At the LDA level, Ir₂Si (P6₃/mmc) (P = 5 GPa) shows a near-Fermi-level density of states (DOS, window half-width ≈ 0.2 eV) of 0.464 states/eV per atom. At the MACE-MPA-0+D3(BJ) (machine-learned potential) level, Ga₃Al₅As₈ (P3m1) (P3m1 ordering, 25% unlike pairs) shows a mean atomic volume of 23 Å³ per atom. According to HSE06, a sheet of GaS has a computed min. direct gap of 3.446 eV. At the PET-OMAD-S (machine-learned potential) level, Ag₃Sb (Pmm2) (ε_biax = +1% in the (001) plane, all other strains zero) shows an elastic strain energy of 2.141 meV atom⁻¹ and an average of the two in-plane principal stresses (tension taken as positive) of 1.765 GPa. According to PBE, Zr₄SiGe₃ (Pmm2) has a mean atomic volume of 21 Å³ per atom. According to rigid-ion Morse (force field), tetragonal SrZrO₃ (I4/mcm) (+0.8% uniaxial strain parallel to [001]) has an elastic strain energy of 1.038 meV atom⁻¹ and a uniaxial stress (tension positive) of 2.878 GPa. At the PBEsol level, MgSnN2 (R3m) shows a second-order elastic constant C44 of 43.83 GPa, a ν_H of 0.306, a speed of sound (longitudinal, polycrystalline) of 6.212 km s⁻¹, a transverse sound velocity v_t of the polycrystalline aggregate of 3.281 km s⁻¹ and a Debye temperature (elastic) of 452.4 K. At the PBE level, Hf₂SnSiO₈ (I4̄m2) ((001) in-plane biaxial strain of +3%) shows a computed VBM–CBM gap of 3.6 eV. At the PBEsol level, Hf4CN2 (I-4m2) (-2.4% biaxial strain in the (100) plane, other dimensions held) (remark: doubtful) shows an elastic strain energy of 27.72 meV atom⁻¹. According to MACE-MPA-0 (machine-learned potential), Mg₂LiSc₃In₂ (P4̄m2) has a G_H of 31.76 GPa, a VRH Young's modulus of 78.74 GPa, a second-order elastic constant C11 of 105.8 GPa, a second-order elastic constant C12 of -0.09 GPa, a second-order elastic constant C13 of 42.76 GPa and a second-order elastic constant C33 of 72.35 GPa. At the PBE level, Au₄In₃Sn (Pmm2) (-3.6% uniaxial strain parallel to [001]) shows an average lateral strain of 1.631 %. According to PBE, W has a second-order elastic constant C44 of 147.1 GPa. In experiments on W (Im-3m), the C44 is 152.7 GPa (single crystal, 293 K, ultrasonic). According to PBE, hcp Pt (P6₃/mmc) has a mean atomic volume of 16 Å³ per atom. In experiments on Pt (Fm-3m), the volume is 15.08 Å³/atom (diffraction). According to PBE, Sc₂AgCuCl₈ (P4̄) (ε_biax = +4.5% in the (110) plane, all other strains zero) (remark: doubtful) has a harmonic mean of the directional hole effective masses of 7.569 m0. According to PBEsol, HfZr2N3 (Immm) (+1% biaxial strain in the (100) plane) has a near-Fermi-level density of states (DOS, window half-width ≈ 0.2 eV) of 0.323 states/eV per atom, an elastic strain energy of 3.950 meV atom⁻¹ and an average of the two in-plane principal stresses (tension taken as positive) of 5.226 GPa. At the LDA level, CaCu5-type LaNi₅ ((0001) in-plane biaxial strain of +1%) shows a near-Fermi-level density of states (DOS, window half-width ≈ 0.2 eV) of 1.039 states/eV per atom, a spin polarization near the Fermi level of -20.50 %, a max. atomic spin moment m_s of 0.267 Bohr magnetons, an elastic strain energy of 2.531 meV atom⁻¹ and an average of the two in-plane principal stresses (tension taken as positive) of 2.713 GPa. According to r²SCAN+rVV10, AuO₂F₆ (P1̄) (remark: doubtful: the average over energy may be far from the value at the Fermi level itself, and can even change the other way) has a near-Fermi-level density of states (DOS, window half-width ≈ 0.2 eV) of 0.712 states/eV per atom. At the PBE level, a sheet of Nb2Te3Se (on the lattice of Hf2Te3Se) (remark: doubtful) shows a workfunction of 4.9 eV. According to PBE, fluorite-type NiSi₂ has a mean atomic volume of 14 Å³ per atom. Measurements on it find a volume of 13.17 Å³/atom (diffraction). At the PBEsol level, MgGd (Pm-3m) (on the lattice of MgSc) shows a second-order elastic constant C12 of 66.23 GPa, a second-order elastic constant C44 of 62.82 GPa, a max. atomic spin moment m_s of 6.933 Bohr magnetons and a ν_H of 0.328. According to PBEsol+D3, CdHgS₂ (R3m) (remark: doubtful: the gap is so narrow that the bands may be crossed or inverted) has a computed VBM–CBM gap of 0.1 eV. At the SevenNet-l3i5 (machine-learned potential) level, NbMoSSe₃ (P3m1) (remark: doubtful: it includes the strain energy of another functional's geometry) shows a ΔH_f of -0.8 eV atom⁻¹. According to PET-OMat-S+D3(BJ) (machine-learned potential), Cs₂SnBrClI₄ (I4mm) ((001) in-plane biaxial strain of +3%) has an elastic strain energy of 3.438 meV atom⁻¹ and an average of the two in-plane principal stresses (tension taken as positive) of 0.422 GPa. At the r2SCAN level, Ti₃VO₈ (C2/m) ([010] axis strained by +3%, remaining dimensions unchanged) shows a computed VBM–CBM gap of 0.2 eV.